formula & symmetry & system & method & remark & result & experiment \\
\hline
monoclinic GeSi₅ & #13 & - & TPSSh & - & calculated band gap 1.05 eV & - \\
BaPtNiAl5 & Imm2 & - & LDA & - & DOS within ~0.2 eV of EF 0.323 states/eV per atom & - \\
tetragonal AsLu₈P₃Sb₄ & #139 & - & r²SCAN & - & theoretical density 8.576 g/cc; average nearest-neighbor distance 2.907 Å; lattice parameter a 8.251 Å; c 11.69 Å; mean distance d_avg of the 6 nearest atoms from the Lu site 2.919 Å & - \\
Ge & P63/mmc & - & LDA & - & atomic volume 18.0 Å³ per atom & Ge (Fd-3m): volume = 22.63 Å³/atom (diffraction) \\
BaPbHgO2Br2 & Cm & - & MACE-MPA-0+D3(BJ) (machine-learned potential) & - & arithmetic mean of the Voigt and Reuss shear moduli 14.48 GPa; VRH-averaged elastic modulus E 38.14 GPa; ν (Hill average) 0.317; polycrystalline longitudinal sound velocity 2.793 km/s; polycrystalline transverse sound velocity 1.446 km/s; Debye temperature (elastic) 164.3 K & - \\
BaIr2BAs & I4mm & +3.6% shear strain between [110] and [001] & r2SCAN+rVV10 & - & DOS within ~0.2 eV of EF 0.273 states/eV per atom & - \\
trigonal Al₂Ge₂S₅ & #164 & - & OFR2 & - & DOS within ~0.2 eV of EF 0.054 states/eV per atom & - \\
orthorhombic SrO₂ (strontium peroxide) & #62 & - & HSE & - & calculated band gap 4.37 eV & - \\
scheelite-type ScVO4 & I41/a & -1% biaxial strain in the (001) plane & HSE & - & calculated Eg^dir 4.114 eV; energy difference ΔE with respect to the unstrained lattice 2.493 meV/atom; mean in-plane stress (negative in compression) -3.648 GPa & unstrained ScVO4 (I41/amd): optical gap = 3.49 eV (77 K, lowest band of the luminescence excitation spectrum) \\
hexagonal MoNi₇ & #187 & - & r²SCAN & - & DOS within ~0.2 eV of EF 1.091 states/eV per atom; arithmetic mean of the Voigt and Reuss shear moduli 88.37 GPa; VRH-averaged elastic modulus E 236.2 GPa; C11 378.9 GPa; C12 188.0 GPa; C13 153.0 GPa & - \\
rhombohedral Bi₂CdS₄ & #166 & - & PET-MAD-S 1.6+D3(BJ) (machine-learned potential) & - & E_f -0.60 eV per atom & - \\
tetragonal In₃Ru & #136 & - & HSE & - & lattice parameter a 7.007 Å; c 7.266 Å; theoretical density 8.295 g/cc; average nearest-neighbor distance 2.664 Å; minimum first-shell distance around In 2.649 Å; d_max from In to its first coordination shell 2.774 Å & a = 6.995, c = 7.236 Å (powder X-ray diffraction) \\
cubic AuPd₇ & #225 & - & PBEsol+DMFT & - & maximum long-time d-shell magnetic moment in the paramagnetic phase 0.140 μ_B; largest equal-time local magnetic moment of any d shell 0.735 μ_B; effective mass enhancement 1.263 & - \\
AgNCO & R3m & - & LDA & - & mh* (harmonic average over directions) 1.090 m₀ & - \\
trigonal BiGa₂O₆Sc & #147 & constrained to the YScGa₂O₆ lattice & DD-RSH-CAM & - & calculated band gap 4.61 eV & - \\
cubic CoTa₇ & #200 & (001)-plane biaxial strain: +1.5% & HSE & - & calculated band gap 0.00 eV & - \\
orthorhombic Al₃Cu₃NbNi₃Ti₂ & #44 & 15 GPa & GGA-PBEsol & - & DOS within ~0.4 eV of EF 0.351 states/eV per atom & - \\
tetragonal Au₄Ti & #87 & (001)-plane biaxial strain: -2% & optPBE-vdW & doubtful: the average over energy may be far from the value at the Fermi level itself, and can even change the other way & DOS within ~0.2 eV of EF 0.716 states/eV per atom & - \\
monoclinic CuFeO₄Sr₂ & #12 & 3 GPa & r²SCAN & - & largest atomic spin magnetic moment 2.589 μ_B & - \\
cubic Hg₃MnSe₄ & #215 & (111)-plane biaxial strain: -0.5% & PBEsol+DMFT & - & calculated band gap 0.43 eV & - \\
hexagonal AgCa₂ & #189 & - & BLYP & doubtful: it includes the strain energy of another functional's geometry & E_f -0.37 eV per atom & - \\
Ta2Pt & I4/mcm & - & EAM (force field) & - & C44 66.35 GPa; ν (Hill average) 0.361; polycrystalline longitudinal sound velocity 3.980 km/s; polycrystalline transverse sound velocity 1.855 km/s; Debye temperature (elastic) 238.2 K & - \\
rhombohedral AuGaSeTe & #160 & constrained to the TlGaSeTe lattice & rVV10 & - & DOS within ~0.2 eV of EF 0.606 states/eV per atom & - \\
triclinic Cd₂Se₄SnZn & #1 & - & GGA-PBEsol & - & electron effective mass 0.42 m₀ & - \\
orthorhombic O₂Sb₂Se & #71 & 2 GPa & MS2 & - & DOS within ~0.2 eV of EF 0.093 states/eV per atom & - \\
Rh2CuNiAl2 & Fmm2 & - & MVS & - & DOS within ~0.4 eV of EF 0.638 states/eV per atom & - \\
orthorhombic Cl₂Cs₃ORb & #71 & - & MACE-MPA-0 (machine-learned potential) & - & atomic volume 39.1 Å³ per atom & - \\
LaAuSbBi & Pmm2 & -2% uniaxial strain along [001] & PET-OMAD-S (machine-learned potential) & - & energy difference ΔE with respect to the unstrained lattice 1.560 meV/atom; σ_uniaxial (tensile > 0) -0.948 GPa & - \\
MoPt4 & I4/m & +2.4% biaxial strain in the (001) plane & r²SCAN & - & εzz (z normal to the (001) plane) -2.652 % & - \\
monoclinic C₇H₄Br₂Se & #11 & - & r2SCAN+D3(BJ) & - & average Se-site bond length (first coordination sphere) 1.827 Å & - \\
trigonal Co₈MoTi₂W & #156 & sheared by +3.6% between the [0001] and [11̄00] axes & EAM (force field) & - & energy difference ΔE with respect to the unstrained lattice 2.641 meV/atom; σ_shear 1.804 GPa & - \\
spinel O₄Ti₂Zn & - & (111)-plane biaxial strain: -1% & PET-MAD-S 1.6 (machine-learned potential) & - & energy difference ΔE with respect to the unstrained lattice 1.520 meV/atom; mean in-plane stress (negative in compression) -2.241 GPa & - \\